Calculated properties

Al3P2As [C2221, No. 20] by DFT (PBEsol) -> formation enthalpy -0.5 eV per atom
In2B2N3As [Cm, No. 8] by DFT (PBE) -> formation enthalpy 0.1 eV per atom
MoReSe4 [P-6m2, No. 187] by DFT (LDA) (remark: doubtful) -> formation enthalpy -0.4 eV per atom
Cu3Au-type ScPt3 by SevenNet-0 (machine-learned potential) -> formation enthalpy -1.0 eV per atom [measured: formation enthalpy = -380 kJ/mol]
La2TiBiO6 [P4/mmm, No. 123] by DFT (PBEsol) -> formation enthalpy -2.4 eV per atom
Ta2ZrC3 [I4/mmm] by DFT (PBEsol) -> formation enthalpy -0.8 eV per atom
SnPbGe2 [P-4m2, No. 115] by MS2 (remark: doubtful: it includes the strain energy of another functional's geometry) -> formation enthalpy 0.2 eV per atom
Sc2B2SbP3 [Fmm2, No. 42] by DFT (PBEsol) -> formation enthalpy -0.2 eV per atom
SnSiO4 [P-3m1, No. 164] by optB88-vdW -> formation enthalpy -1.7 eV per atom
PtAg3Sn4 [P2/m, No. 10] by DFT (PBEsol) -> formation enthalpy -0.2 eV per atom
Ti4GeSi3 [R3, No. 146] by vdW-DF-C09 -> formation enthalpy -0.6 eV per atom
PtAgRu3 [R3m, No. 160] by r2SCAN+rVV10 (remark: doubtful: it includes the strain energy of another functional's geometry) -> formation enthalpy 0.2 eV per atom